DFT results

formula, space group, case, theory, remark, result, measured
Ta2VCN2(010) surface, Amm2, 8.9 Å thick layer, LDA, -, electronic DOS in a window of about ±0.2 eV centered on the Fermi energy 0.749 states/eV per atom, -
ordered CrTa0.5Nb0.5O4, Imm2, -, MACE-MPA-0 (machine-learned potential), -, Hill-averaged shear modulus G_H 85.95 GPa; polycrystalline Young's modulus (Hill) 226.6 GPa; highest Gamma-point phonon wavenumber of the calculated cell 798.8 cm⁻¹; mixing enthalpy with respect to I41md CrTaO4 and I41md CrNbO4 0.236 meV atom⁻¹; VRH Poisson's ratio 0.318; v_L (polycrystal) 7.220 km/s, "CrTa0.5Nb0.5O4 (alloy, P42/mnm): shear modulus 119 GPa (impulse excitation), Young's modulus 291 GPa (impulse excitation)"
anti-CdI2-type Ta2C(10-10) surface, -, 10.8 Å thick layer, PBE, -, electron work function 3.7 eV, -
SnSb2Te4, R-3m, "2D slab, 1-layer", PBE, -, electron affinity (EA) 4.2 eV, -
In2Bi, P63/mmc, "neutral Bi(In) center (14-fold site), supercell size: 36 atoms", RPBE, -, electronic DOS in a window of about ±0.4 eV centered on the Fermi energy 0.455 states/eV per atom, -
ordered CsMgBr1.5I1.5, P-6m2, "neutral Vac(Cs) center (site 1 of 2), supercell size: 30 atoms", PBEsol, -, average outward breathing displacement of the defect's nearest neighbours 0.056 Å; maximum change in position of a host atom 0.136 Å, -
K4IrO4(100) surface, I4/m, 11.7 Å thick layer, PBEsol, -, electron affinity (EA) 1.4 eV, -
corundum-type Ti2O3, R-3c, -, LAK, doubtful, electronic DOS in a window of about ±0.4 eV centered on the Fermi energy 0.353 states/eV per atom, -
β-GaSe, P63/mmc, "sheet, 1 layer", PBE+D3(BJ), -, hole eff. mass (directional harmonic avg.) 3.045 m0, -
ordered PbS0.5Se0.5, P2/m, -, LDA, -, calculated min. direct gap 0.192 eV, "PbS0.5Se0.5 (alloy, Fm-3m): band gap 0.33 eV (300 K)"
MnFe2Ni9, P4/mmm, "Li(Ni) center (site 4 of 4), 11.1% Li-doped", PBEsol, -, electronic DOS in a window of about ±0.4 eV centered on the Fermi energy 0.827 states/eV per atom; DOS spin polarization near E_F -33.94 %; net magnetic moment of the simulation cell (spin only) 13.42 Bohr magnetons; largest single-site spin moment (m_max) 3.259 Bohr magnetons, -
ordered Sn0.5Ge0.5(110) surface, F-43m, H-capped slab of thickness 6.6 Å, PBE, -, nucleus-to-nucleus film thickness excluding hydrogen atoms 4.290 Å; d_min (non-H atoms only) 2.660 Å, -
BiTeI, P3m1, "sheet, 3 layers", PBE+D3(BJ), doubtful, electron affinity (EA) 5.0 eV, -
SnGe2N4, Cc, "Fe(Ge) center (site 2 of 2), 25% Fe-doped", PBE, -, net magnetic moment of the simulation cell (spin only) 4 Bohr magnetons; largest single-site spin moment (m_max) 3.129 Bohr magnetons, -
Fe3Co2, -, "(0001)-cut slab, ~8 Å slab cut parallel to the {111} planes of the cubic parent structure", PW91, -, net magnetic moment μ 2.3 Bohr magnetons per atom, -
rh-In2O3(0001) surface, -, 7.3 Å thick layer, PBE, -, calculated VBM–CBM gap 1.7 eV, "bulk In2O3 (corundum (α), R-3c): optical gap 3.7 eV"
Zr2InC MAX phase, P63/mmc, "neutral In vacancy, 32-atom cell, from the pure elements", PET-MAD-S 1.6 (machine-learned potential), -, formation enthalpy 2.6 eV, -
Cs2PtCl3Br3, R3m, -, r2SCAN+D3(BJ), -, CBM effective mass 0.88 m0, -
ordered InP0.6As0.4(11-20) surface, R3m, 6.3 Å thick layer, PBEsol+D3(BJ), -, calculated min. direct gap 0.737 eV, "InP0.6As0.4 (alloy, F-43m): band gap 0.93 eV (film, 4 K, photoluminescence)"
WMoS4, P-6m2, "neutral Mo-on-S antisite (next to 3 Mo), 24-atom cell", PW91, -, net magnetic moment of the simulation cell (spin only) 2 Bohr magnetons; largest single-site spin moment (m_max) 1.665 Bohr magnetons, -
Mo2CoPtSi8, P2/m, -, WC, -, electronic DOS in a window of about ±0.4 eV centered on the Fermi energy 0.336 states/eV per atom, -
Ni2Cu3Au3, P2/m, -, r2SCAN, "doubtful: the average over energy may be far from the value at the Fermi level itself, and can even change the other way", electronic DOS in a window of about ±0.4 eV centered on the Fermi energy 0.602 states/eV per atom, -
tetragonal LaVO4, I41/amd, "(100) surface, 3.8 Å film", PET-MAD-S 1.6+D3(BJ) (machine-learned potential), -, surface energy γ 0.7 J/m², -
Ba2LaNbO6, C2/m, "Sr(La) center, 1 in every 4 substituted", PBEsol, -, "lattice parameter a 10.42 Å; b-axis lattice constant 6.039 Å; unit-cell parameter c 6.133 Å; doped-site bond distance d_avg, averaged over the 6 nearest neighbours 2.422 Å; ΔV_atom/V_atom 0.172 %", -
beta-KBiS2(11-20) surface, -, 6.2 Å thick layer, HSE06@PBE, -, E_vac − E_VBM 4.6 eV, -
ordered OsRuGe0.5Sn1.5, P1, -, MACE-MPA-0 (machine-learned potential), -, atomic volume 17 A^3/atom, -
TaNbCN, P3m1, "neutral N(C) center, 36-atom supercell, elemental reference states", PBE, -, formation enthalpy -1.9 eV, -
AgIO3, P63, "W substituting for I, 16.7% W", r2SCAN, -, net magnetic moment of the simulation cell (spin only) 0.991 Bohr magnetons; largest single-site spin moment (m_max) 0.070 Bohr magnetons, -
InGaP2, Cm, "Se substituting for P (site 2 of 6), 1 in 18", r2SCAN, -, "lattice parameter a 13.63 Å; b-axis lattice constant 3.993 Å; unit-cell parameter c 11.47 Å; doped-site bond distance d_avg, averaged over the 4 nearest neighbours 2.574 Å; ΔV_atom/V_atom 1.234 %", -
anatase TiO2, -, -, PBE, -, lattice parameter a 3.806 Å; unit-cell parameter c 9.704 Å; ρ_calc 3.773 g/cm³; avg. NN distance r_NN 1.949 Å; minimum distance between any two atoms 1.949 Å, "a = 3.78, c = 9.52 Å (anatase), density 3.84 g/cm³ (anatase)"
BaBiO2Br, I4mm, "(100) surface, 4.1 Å film", SCAN, doubtful: it includes the strain energy of another functional's geometry, surface energy γ 0.5 J/m², -
W2S3Se, Cm, "sheet, 2 layers", PBE+D3(BJ), doubtful, E_vac − E_VBM 5.5 eV, -